formula; symmetry; system; method; remark; highest optical phonon frequency at Γ [cm^-1]; measured
GaAl2BN4; Pm, no. 6; -; optPBE-vdW; without LO-TO splitting; 870; -
SnSi2Ge3; Cm, no. 8; -2% (001) biaxial strain; PBEsol; without LO-TO splitting; 476; -
Rb2K2BeAsP; R3m; -1% uniaxial strain along [11-20]; r²SCAN; without LO-TO splitting; 838; -
Ti3CuAl2; P4/mmm, no. 123; -; PBEsol; without LO-TO splitting; 320; -
ordered W0.5Mo0.5Pt; Cmmm, no. 65; -; PET-OMAD-S (machine-learned potential); without LO-TO splitting; 191; -
Sn4Si3C; P3m1; +2.25% biaxial strain in the (0001) plane, other dimensions held; r²SCAN; without LO-TO splitting; 529; -
Cs2PbZnF6; Fm-3m, no. 225; with the lattice vectors of Rb2PbZnF6; r²SCAN; without LO-TO splitting; 488; -
Sc3Zn2Ga; P-3m1, no. 164; +1.6% (0001) biaxial strain; HSE06; without LO-TO splitting; 234; -
Nb3Rh; Fm-3m, no. 225; -; HISS; without LO-TO splitting; 246; -
GaAl5As6; P3m1, no. 156; -; r²SCAN; without LO-TO splitting; 392; -
V5Al; Cmmm, no. 65; with the lattice vectors of Nb5Al; r²SCAN; without LO-TO splitting; 278; -
Ir3In2Al; P4/mmm; +2.4% biaxial strain in the (001) plane; PET-OMat-S (machine-learned potential); without LO-TO splitting; 336; -
SrZrN2; P4/nmm, no. 129; with the lattice vectors of SrTiN2; r²SCAN; without LO-TO splitting; 872; -
TiWS3Se; P3m1, no. 156; -; rVV10; without LO-TO splitting; 384; -
CuAu-ordered copper indium sulfide; -; +1% (100) biaxial strain; BEEF-vdW; without LO-TO splitting; 276; unstrained CuInS2 (I-42d): highest zone-centre phonon 328 cm⁻¹ (infrared spectroscopy)
WC-type MoN; P-6m2; +3.6% shear strain between [11-20] and [0001]; PET-OMat-S (machine-learned potential); without LO-TO splitting; 464; -